Calculated properties

| Formula | Symmetry | Case | Functional | Remark | Result | lab value |
|---|---|---|---|---|---|---|
| RhPd3La4 | P-1 | ordered P1 structure with 25% unlike-atom pairs | hybrid DFT (HSE06) | - | density of electronic states g(E) within roughly 0.4 eV on either side of the Fermi level 0.592 states/eV per atom | - |
| W | - | uniaxial strain ∥ [111]: -2.25% | PET-OMat-S (machine-learned potential) | - | energy relative to the unstrained structure 9.919 meV/atom; uniaxial stress (+ tensile, − compressive) -9.089 GPa | - |
| Ag2InGaS4 | I-42m | - | DFT (r2SCAN) | - | G_VRH 18.31 GPa; Hill-averaged Young's modulus 50.19 GPa; elastic stiffness coefficient c11 76.50 GPa; elastic stiffness coefficient c12 59.24 GPa; elastic stiffness coefficient c13 55.61 GPa | - |
| Tl2Te | P-3m1 | - | PET-OMAD-S (machine-learned potential) | - | V/N 33 Å^3/atom | Tl2Te (C2/c): volume = 32.68 Å³/atom (293 K, diffraction) |
| ZnHg2MgTe4 | P-4m2 | fixed CdHg2ZnTe4 cell | hybrid DFT (HSE06) | - | avg. NN distance rNN 2.775 Å; mean bond length between the Mg site and its 4 nearest neighbours 2.800 Å | - |
| RuSmGe | P4/nmm | - | N12 | - | density of electronic states g(E) within roughly 0.2 eV on either side of the Fermi level 2.546 states/eV per atom; spin polarization near EF 87.72 %; maximum local spin moment 5.570 μB | - |
| MnH2 | I4/mmm | - | DFT (PBEsol) | not the ground state | calculated density 5.572 g/cm^3; avg. NN distance rNN 1.767 Å; lattice parameter along the a axis 2.900 Å; cell parameter along the c axis 4.038 Å; mean bond length between the H site and its 3 nearest neighbours 1.767 Å | - |
| Sn2TaHf3 | P-3m1 | - | DFT (PBEsol) | - | V/N 20 Å^3/atom | - |